{"formula": "LiZnSeCl", "sg": "R3m, rhombohedral", "xc": "PET-OMAD-S (machine-learned potential)", "lowest ω_opt(Γ) (< 0 if imaginary) [cm^-1]": 62.47, "lattice thermal conductivity (κ_xx + κ_yy + κ_zz)/3 at 300 K [W m-1 K-1]": 7.508, "lattice thermal conductivity perpendicular to the c axis at 300 K [W m-1 K-1]": 9.382, "phonon thermal conductivity along the c-axis at 300 K [W m-1 K-1]": 3.759, "average κ_L at 300 K (isotopically pure) [W m-1 K-1]": 7.765}
{"formula": "NbWMo2Si8", "sg": "Pmmm", "xc": "r2SCAN+SOC", "DOS within ~0.4 eV of E_F [states/eV per atom]": 0.211}
{"formula": "Ca2CuGa", "sg": "Fm-3m, cubic", "xc": "PET-OMat-S (machine-learned potential)", "mean atomic volume [Å3/atom]": 23.6}
{"formula": "Na2HgSiSe4", "sg": "I-42m, tetragonal", "xc": "r2SCAN+SOC", "ΔE_f [eV/atom]": -0.80}
{"formula": "LaCuIn", "sg": "P6_3/mmc, hexagonal", "xc": "HSE06", "lowest ω_opt(Γ) (< 0 if imaginary) [cm^-1]": 52.63}
{"formula": "K2CdSnBi2", "sg": "P3m1, trigonal", "xc": "HISS", "lowest ω_opt(Γ) (< 0 if imaginary) [cm^-1]": 16.96}
{"formula": "ZrGe2S5Te", "sg": "Cm, monoclinic", "xc": "HSE06", "m_e* [m_e]": 0.45}
{"formula": "ZrRhCoAl", "sg": "F-43m", "xc": "PET-OMat-S (machine-learned potential)", "remark": "not the ground state; without LO-TO splitting", "highest optical phonon frequency at Γ [cm^-1]": 270}
{"formula": "AuCu3O2", "sg": "P2, monoclinic", "xc": "PBEsol", "mean atomic volume [Å3/atom]": 13.6}
{"formula": "Co4NiPtGa6", "sg": "I4/mmm", "xc": "WC", "remark": "doubtful: it includes the strain energy of another functional's geometry", "energy of mixing ΔE_mix (reference states: Co2NiGa3 and Co2PtGa3, both in space group P4/mmm) [meV/atom]": -0.887}
{"formula": "calcium thiogallate", "sg": "Cccm, orthorhombic", "xc": "LDA", "theoretical bandgap [eV]": 2.47, "experiment": "CaGa2S4 (orthorhombic, Fddd): band gap = 4.2 eV"}
{"formula": "palladium(II,IV) fluoride", "sg": "R-3c, rhombohedral", "xc": "optB88-vdW", "mean atomic volume [Å3/atom]": 12.8, "experiment": "volume = 12.78 Å³/atom (diffraction)"}
{"formula": "Fe3In", "sg": "Pm-3m, cubic", "xc": "r2SCAN+SOC", "DOS within ~0.2 eV of E_F [states/eV per atom]": 0.598, "largest atomic spin magnetic moment [Bohr magnetons]": 2.716, "largest absolute orbital contribution to an atom's magnetic moment [Bohr magnetons]": 0.056}
{"formula": "ordered RhCd0.5Zn1.5", "sg": "Cmmm, orthorhombic", "xc": "SevenNet-l3i5 (machine-learned potential)", "remark": "doubtful: it relaxed to a cell whose proportions differ from the given one's by over 8%", "VRH shear modulus G [GPa]": 29.75, "Young's modulus E in the Hill approximation [GPa]": 82.85, "Hill-averaged Poisson ratio": 0.393, "v_L (polycrystal) [km/s]": 4.214, "transverse sound velocity v_t of the polycrystalline aggregate [km/s]": 1.772, "elastic-constant Debye temperature T_D [K]": 241.8}
{"formula": "SrAgIn", "sg": "Imm2", "case": "-2.25% biaxial strain in the (001) plane", "xc": "r2SCAN", "cell length a [Å]": 4.864, "lattice parameter b [Å]": 7.816, "lattice constant c [Å]": 8.513, "crystallographic density D_x [g/cm³]": 6.369, "mean NN distance [Å]": 3.029, "smallest first-neighbour distance of silver [Å]": 2.845, "experiment": "SrAgIn (Imm2): a = 4.959, b = 7.947, c = 8.519 Å (X-ray diffraction, on the paper's own axes)"}
{"formula": "cadmium cyanamide", "sg": "I-4m2, tetragonal", "xc": "PET-OMat-S (machine-learned potential)", "ΔE_f [eV/atom]": 0.02}
{"formula": "SnGeSTe", "sg": "R3m", "case": "+1.6% biaxial strain in the (0001) plane", "xc": "GW (G0W0 from HSE06)", "remark": "doubtful: the gap is so narrow that the bands may be crossed or inverted", "theoretical bandgap [eV]": 0.09}
{"formula": "Zr2SiN", "sg": "R-3m, rhombohedral", "xc": "PBEsol", "bulk modulus K [GPa]": 167}
{"formula": "L12 Ni3Fe", "case": "+2.4% biaxial (001) strain at constant perpendicular cell length", "xc": "MACE-MPA-0 (machine-learned potential)", "remark": "without LO-TO splitting", "highest optical phonon frequency at Γ [cm^-1]": 240}
{"formula": "Cu2Ga3", "sg": "P-3m1, trigonal", "case": "in the Cu2Al3 lattice", "xc": "PET-OMAD-S (machine-learned potential)", "lowest ω_opt(Γ) (< 0 if imaginary) [cm^-1]": 85.82}
{"formula": "MgGeSb2O8", "sg": "C2/m, monoclinic", "xc": "r2SCAN+D3(BJ)-ATM", "ΔE_f [eV/atom]": -1.65}
{"formula": "TaW5", "sg": "Cmmm, orthorhombic", "xc": "r2SCAN", "electron-phonon coupling strength λ": 0.201, "conduction-electron mean free path at 300 K [nm]": 23.24}
{"formula": "Ag2Rh5", "sg": "I4/mmm, tetragonal", "case": "ε_[001] = +2%, uniaxial", "xc": "r2SCAN-L", "DOS within ~0.2 eV of E_F [states/eV per atom]": 1.184}
{"formula": "YCuSnS3", "sg": "P2_1/m, monoclinic", "xc": "r2SCAN", "lowest ω_opt(Γ) (< 0 if imaginary) [cm^-1]": 53.79, "mean electronic dielectric constant ε_∞": 8.113, "isotropically averaged refractive index n(λ → ∞)": 2.848}